Calculated properties

Cs2SnCl3Br in I4mm by DFT (PBEsol) => reciprocal of the direction-averaged inverse hole effective mass 0.192 m_e, G_Hill 7.00 GPa, E_VRH 18.57 GPa, C11 42.38 GPa, C12 5.58 GPa
ordered Si0.5Sn0.5 in I-4, #82, biaxially strained by +1.6% in the (001) plane, cell otherwise fixed by GLLB-SC => reciprocal of the direction-averaged inverse hole effective mass 0.113 m_e
PbTl2MoWO8 in R3m, #160 by GAM => reciprocal of the direction-averaged inverse hole effective mass 1.416 m_e
thiourea (CH4N2S) in Pnma, #62, pressure: 4 GPa by r²SCAN+D4 (remark: doubtful) => reciprocal of the direction-averaged inverse hole effective mass 1.042 m_e
ScYAl2O6 in P-3m1, #164 by DFT (LDA) => reciprocal of the direction-averaged inverse hole effective mass 1.108 m_e
C6H14As4O4Te2 in P-1, #2 by SOGGA11 (remark: doubtful) => reciprocal of the direction-averaged inverse hole effective mass 2.028 m_e
MgCdZnSe3 in P6_3mc, #186, pressure: 1.5 GPa by DFT (PBEsol) => reciprocal of the direction-averaged inverse hole effective mass 0.325 m_e, 50th-percentile optical transition energy 5.274 eV
SrZrTeO6 in P312, #149, pressure: 9 GPa by TPSS (remark: doubtful) => reciprocal of the direction-averaged inverse hole effective mass 7.038 m_e
tetragonal WO3 in P4/nmm, #129, shear strain of +4.5% between the [100] and [001] directions by DFT (PBEsol) (remark: doubtful) => reciprocal of the direction-averaged inverse hole effective mass 1.649 m_e
Cu2CdSiS2Se2 in C2, +1.5% shear strain between [100] and [010] by DFT (r2SCAN) => reciprocal of the direction-averaged inverse hole effective mass 0.457 m_e, strain energy 0.581 meV per atom, shear stress component 0.600 GPa
C26H8I2F14N2O4 in P-1, #2 by HISS+SOC (remark: doubtful) => reciprocal of the direction-averaged inverse hole effective mass 4.735 m_e
Mg3Cd3S4Se2 in P3m1, #156, -3% biaxial strain parallel to (0001) by DFT (PBEsol) => reciprocal of the direction-averaged inverse hole effective mass 0.434 m_e, strain energy 13.09 meV per atom, mean biaxial stress (tension positive) -2.769 GPa
Cs2ZnSi in Cmcm, #63, biaxially strained by -3% in the (001) plane, cell otherwise fixed by PBEsol+D3(BJ) => reciprocal of the direction-averaged inverse hole effective mass 0.441 m_e
Sr3V2O8 in C2, +1.6% biaxial strain in the (001) plane by DFT (LDA) (remark: doubtful: the differences between the cells may be largely numerical noise or rounding) => reciprocal of the direction-averaged inverse hole effective mass 2.551 m_e
Ga2TeSe4 in I4/m, #87, uniaxial strain ∥ [001]: +1% by DFT (PBEsol) => reciprocal of the direction-averaged inverse hole effective mass 0.987 m_e, strain energy 0.528 meV per atom, applied uniaxial stress (σ > 0 for tension) 0.800 GPa
C8H9NTe in P-1, #2 by vdW-DF3-opt1 (remark: doubtful) => reciprocal of the direction-averaged inverse hole effective mass 4.677 m_e
Pb3O4 in P4_2/mbc, #135, +2% biaxial strain parallel to (100) by DFT (r2SCAN) (remark: doubtful) => reciprocal of the direction-averaged inverse hole effective mass 1.151 m_e
Ga4C2SSe in I-4, #82 by DFT (PBEsol) => reciprocal of the direction-averaged inverse hole effective mass 0.272 m_e, G_Hill 60.18 GPa, E_VRH 152.9 GPa, C11 167.6 GPa, C12 79.49 GPa
RbAu2PSe4 in I222, #23, +2.25% biaxial strain parallel to (001) by r²SCAN+SOC => reciprocal of the direction-averaged inverse hole effective mass 0.855 m_e, strain energy 4.257 meV per atom, mean biaxial stress (tension positive) 1.004 GPa
ZrS3 in Cmcm, #63, pressure: 4.5 GPa by TPSS (remark: doubtful) => reciprocal of the direction-averaged inverse hole effective mass 1.490 m_e [expt.: ZrS3 (P21/m) at ambient pressure: hole mass 0.49 m_e (along a, nano-ARPES)]
Ga2Al3PAs4 in Imm2, #44 by HLE17 => reciprocal of the direction-averaged inverse hole effective mass 0.242 m_e
BaAl2Zr2O8 in P-3, #147 by DFT (r2SCAN) => reciprocal of the direction-averaged inverse hole effective mass 4.469 m_e, G_Hill 23.61 GPa, E_VRH 63.86 GPa, C11 113.4 GPa, C12 58.10 GPa
Si4SO7 in R3, #146 by DFT (PBEsol) => reciprocal of the direction-averaged inverse hole effective mass 1.321 m_e
BaAl2ZrO6 in R32, #155, pressure: 12 GPa by DFT (r2SCAN) => reciprocal of the direction-averaged inverse hole effective mass 0.997 m_e